First-principles data

crystal; symmetry; case; method; remark; largest single-site spin moment (m_max) [μ_B]; experimental value
VSnS3Te; P3m1; neutral S monovacancy (site 1 of 3), 24-atom supercell; r2SCAN; doubtful: the cell, or its vacuum, may be too small for this result; 1.671; -
Cs3MnO3; P1; -; r2SCAN; -; 3.170; -
CoOsF6(11-20) slab; R-3; 10.4 Å thick layer; r2SCAN; -; 2.704; -
Fr2KNiF6; I4/mmm; -; r2SCAN; -; 0.868; -
B2 MnPd; Pm-3m; Na on the Pd site, site fraction 1/16; PBEsol; doubtful: the result may have an error that comes from the set-up or the analysis; 3.869; -
MnB4; Pnnm; (010) surface, 10.7 Å film; HSE06; -; 2.212; -
BaSrCu; P1; Zn substituting for Cu (site 2 of 2), 1 in 12; PBEsol; -; 0.016; -
Mo3VSeTe7; P3m1; -; r2SCAN; -; 1.203; -
HfMoSn2Se8; C2/m; -; HSE12s; not the ground state; 1.650; -
ErSeI; Pmmn; freestanding sheet, 1L; r²SCAN+D3(BJ); not the ground state; 2.946; -
YMg15C16N32; R-3m; -; LDA; doubtful; 0.056; -
Cu3Nb2O8; P-1; -; r2SCAN; not the ground state; 0.681; ordered moment = 0.89 μB (for Cu, the larger of two copper sites' moments, at 1.6 K, by neutron diffraction, on a powder)